* CdCu2O4 (Fd-3m): r2SCAN compression modulus 166 GPa
* Ga2Ru3MnZr6O2 (Imm2): r2SCAN compression modulus 173 GPa
* nickel monosilicide (P6/mmm): r2SCAN compression modulus 183 GPa; vs observed: NiSi (Pnma): bulk modulus 165 GPa (powder, 300 K, synchrotron X-ray diffraction in a diamond anvil cell)
* K2[B(OH)3](C4H2O4) (P2_12_12_1): r2SCAN compression modulus 20 GPa
* Ni9Ge (Amm2): r2SCAN compression modulus 210 GPa
* Fe2F7 (Imma): r²SCAN+U compression modulus 30 GPa
* MoMn2N3 (Cm): r2SCAN compression modulus 126 GPa
* ReMg6O8 (Fm-3m): r2SCAN compression modulus 143 GPa
* In2CaAs2 (R-3m): r²SCAN+rVV10 compression modulus 55 GPa
* LiFeCr4S8 (F-43m): r2SCAN compression modulus 80 GPa
* Sn2Al3F17 (P-1): r2SCAN compression modulus 45 GPa
* Al3Fe3Ge4 (Im-3m): r2SCAN compression modulus 99 GPa
* Ti3CrSe6S2 (C2/m): r²SCAN+rVV10 compression modulus 39 GPa
* KFeCrV2O9H (P2_1/m): r2SCAN compression modulus 68 GPa
* CrAlCoO4 (Imma): r²SCAN+U compression modulus 204 GPa
* Pd2Ni (P4/mmm): r2SCAN compression modulus 188 GPa
* Bi2Sb2Se3 (R-3m): r²SCAN+D4 compression modulus 30 GPa
* Ni2VO7As (Cc): r²SCAN+U compression modulus 86 GPa
* ThOTe (P4/nmm): r²SCAN+rVV10 compression modulus 86 GPa
* Pd7Mn (Fm-3m): r2SCAN compression modulus 175 GPa
* phosphoryl nitride (P1): r2SCAN compression modulus 59 GPa; vs observed: PON (alloy, I-42d): bulk modulus 71 GPa (X-ray diffraction in a diamond anvil cell to 48 GPa)
* Ti8Ta18Mn (Im-3m): r2SCAN compression modulus 160 GPa
* zinc-blende ZnS: r2SCAN compression modulus 79 GPa; vs observed: bulk modulus 77 GPa (zincblende)
* Fe16Ti3Zr4Sc (P3m1): r2SCAN compression modulus 138 GPa
* Rh6FeCu5O13 (P-6m2): r²SCAN+U compression modulus 189 GPa
* OsCr2KO6 (P6_322): r²SCAN+U compression modulus 59 GPa
* Y2MnAl3 (R-3m): r2SCAN compression modulus 79 GPa
* nickeline (NiAs) (P63/mmc): r2SCAN compression modulus 149 GPa
* Ga3CoCr5 (I4mm): PBEsol compression modulus 185 GPa
* maricite-type VMnAgO4: r²SCAN+U compression modulus 104 GPa
* FeCo2Pt3 (Cmmm): r2SCAN compression modulus 221 GPa
* CaPtH6 (F-43m): r2SCAN compression modulus 34 GPa